crystal; symmetry; system; method; remark; result; expt.
CuPt-ordered GaAlAs2; -; As-site Sn (Sn(As)) (next to 3 Al and 1 Ga), 1 of 14 replaced; DFT (PBE); -; "unit-cell parameter a 4.089 angstrom; unit-cell parameter c 20.12 angstrom; average distance from the dopant site to its 4 nearest neighbors 2.624 angstrom; change in cell volume per atom 2.091 %"; -
rock-salt CaTe; Fm-3m; -; DFT (PBEsol); -; "unit-cell parameter a 6.299 angstrom; D_calc 4.456 g/cm³; mean nearest-neighbour distance 3.150 angstrom; mean separation ⟨d⟩ between tellurium and its 6 closest neighbors 3.150 angstrom"; a = 6.345 Å (rocksalt), density = 4.33 g/cm³ (B1)
HfTaCN; No. 1; Hf-site Bi (Bi(Hf)) (site 2 of 3), 1 of 6 replaced; DFT (PBEsol); -; "unit-cell parameter a 3.123 angstrom; b-axis lattice constant 5.442 angstrom; unit-cell parameter c 8.333 angstrom; average distance from the dopant site to its 6 nearest neighbors 2.422 angstrom; change in cell volume per atom 3.292 %"; -
YScO3; No. 146; -; DFT (PBEsol); -; "unit-cell parameter a 5.626 angstrom; unit-cell parameter c 14.62 angstrom; D_calc 4.519 g/cm³; mean nearest-neighbour distance 2.116 angstrom; mean separation ⟨d⟩ between yttrium and its 6 closest neighbors 2.268 angstrom"; YScO3 (perovskite, Pnma): density = 4.931 g/cm³ (from unit-cell volume)
Ge2BiSb3Te8; Cm; -; rev-vdW-DF2; -; "unit-cell parameter a 27.76 angstrom; b-axis lattice constant 4.292 angstrom; unit-cell parameter c 7.444 angstrom; D_calc 6.544 g/cm³; mean nearest-neighbour distance 2.977 angstrom; lattice angle β of the conventional cell 95.20 °"; -
TaW2Mo2C5; No. 156; W-site Mn (Mn(W)) (site 1 of 2), x_Mn = 16.7%; DFT (PBEsol); -; "unit-cell parameter a 2.903 angstrom; unit-cell parameter c 14.08 angstrom; average distance from the dopant site to its 6 nearest neighbors 2.128 angstrom; change in cell volume per atom -1.431 %"; -
O3-NaRhO2; -; -; DFT (PBEsol); -; "unit-cell parameter a 3.126 angstrom; unit-cell parameter c 15.28 angstrom"; a = 3.097, c = 15.527 Å (diffraction)
ScZnInO4; No. 160; Zn-site Au (Au(Zn)), 1 of 4 replaced; DFT (PBEsol); -; "unit-cell parameter a 3.413 angstrom; unit-cell parameter c 26.38 angstrom; average distance from the dopant site to its 4 nearest neighbors 2.215 angstrom; change in cell volume per atom 2.015 %"; -
Zn4SeTe3; R3m; Bi substituting for Te (site 3 of 3), 1 in 12; DFT (PBE); -; "unit-cell parameter a 4.289 angstrom; unit-cell parameter c 42.40 angstrom; average distance from the dopant site to its 4 nearest neighbors 2.694 angstrom; change in cell volume per atom 0.380 %"; -
CdMg3F8; C2/m; O substituting for F (site 3 of 3), 6.25% O; r2SCAN meta-GGA; -; "unit-cell parameter a 9.271 angstrom; b-axis lattice constant 6.367 angstrom; unit-cell parameter c 4.822 angstrom; average distance from the dopant site to its 3 nearest neighbors 2.079 angstrom; change in cell volume per atom 0.583 %"; -
LaFeO3; No. 167; -; DFT (PBEsol); -; "unit-cell parameter a 5.446 angstrom; unit-cell parameter c 13.12 angstrom; D_calc 7.177 g/cm³; mean nearest-neighbour distance 2.038 angstrom; mean separation ⟨d⟩ between lanthanum and its 9 closest neighbors 2.624 angstrom"; LaFeO3 (perovskite, Pnma): density = 6.631 g/cm³ (from unit-cell volume)
MgCuAl2; -; (001) film, about 14 Å thick; DFT (PBEsol); -; "unit-cell parameter a 3.955 angstrom; b-axis lattice constant 9.220 angstrom; mean nearest-neighbour distance 2.526 angstrom; vertical distance between the top and bottom atoms 13.38 angstrom"; -
B19 MgCd; -; -; DFT (PBE); doubtful: the k-mesh, or the interpolation on it, may be too coarse; "unit-cell parameter a 5.011 angstrom; b-axis lattice constant 3.286 angstrom; unit-cell parameter c 5.238 angstrom"; a = 5.005, b = 3.227, c = 5.277 Å (diffraction, on the paper's own axes)
KPtS6I; No. 149; -; DFT (PBEsol); -; "unit-cell parameter a 6.164 angstrom; unit-cell parameter c 7.381 angstrom; D_calc 3.785 g/cm³; mean nearest-neighbour distance 2.459 angstrom; minimum atomic pair distance r_min 2.347 angstrom"; -
NaBi; -; slab model of the (110) surface, around 12 Å thick, {100} surface in the parent cubic setting; DFT (PBEsol); -; "unit-cell parameter a 4.789 angstrom; b-axis lattice constant 4.844 angstrom; mean nearest-neighbour distance 3.328 angstrom; vertical distance between the top and bottom atoms 10.26 angstrom"; -
ScIn3O6; No. 146; Sc-site Ca (Ca(Sc)), 1 of 4 replaced; DFT-LDA; -; "unit-cell parameter a 5.444 angstrom; unit-cell parameter c 14.43 angstrom; average distance from the dopant site to its 6 nearest neighbors 2.273 angstrom; change in cell volume per atom 1.465 %"; -
ScInSi2O7; No. 5; O-site N (N(O)) (site 3 of 4), x_N = 4.76%; DFT (PBEsol); -; "unit-cell parameter a 6.588 angstrom; b-axis lattice constant 8.599 angstrom; unit-cell parameter c 4.738 angstrom; average distance from the dopant site to its 2 nearest neighbors 1.680 angstrom; change in cell volume per atom 0.613 %"; -
Co23B6; No. 225; Co-site Ni (Ni(Co)) (next to 4 Co), 1 of 23 replaced; DFT (PBEsol); -; "unit-cell parameter a 10.27 angstrom; average distance from the dopant site to its 4 nearest neighbors 2.308 angstrom; change in cell volume per atom 0.069 %"; -
HfO2; No. 137; Hf-site Ti (Ti(Hf)), 1 of 8 replaced; DFT (PBE); -; "unit-cell parameter a 3.611 angstrom; unit-cell parameter c 5.108 angstrom; average distance from the dopant site to its 4 nearest neighbors 1.889 angstrom; change in cell volume per atom -2.084 %"; -
Mo6RuNi; No. 200; Ni-site Al (Al(Ni)), 1 of 4 replaced; DFT (PBEsol); -; "unit-cell parameter a 4.892 angstrom; average distance from the dopant site to its 12 nearest neighbors 2.752 angstrom; change in cell volume per atom 0.608 %"; -
K2Be2AsP; P-6m2; Ge substituting for As, 1 in 4; DFT (PBEsol); -; "unit-cell parameter a 3.794 angstrom; unit-cell parameter c 10.34 angstrom; average distance from the dopant site to its 3 nearest neighbors 2.216 angstrom; change in cell volume per atom 0.700 %"; -
hcp Re; -; substitutional Mo (Mo(Re)), 1 of 36 replaced; DFT (PBEsol); -; "unit-cell parameter a 2.749 angstrom; unit-cell parameter c 4.456 angstrom; average distance from the dopant site to its 12 nearest neighbors 2.759 angstrom; change in cell volume per atom 0.200 %"; -
tetragonal Sr2ZnMoO6; -; -; r2SCAN meta-GGA; -; "unit-cell parameter a 5.562 angstrom; unit-cell parameter c 8.020 angstrom"; a = 5.587, c = 7.986 Å (diffraction)
InGaSeTe; No. 160; -; r2SCAN+D3(BJ); -; "unit-cell parameter a 4.047 angstrom; unit-cell parameter c 25.35 angstrom"; -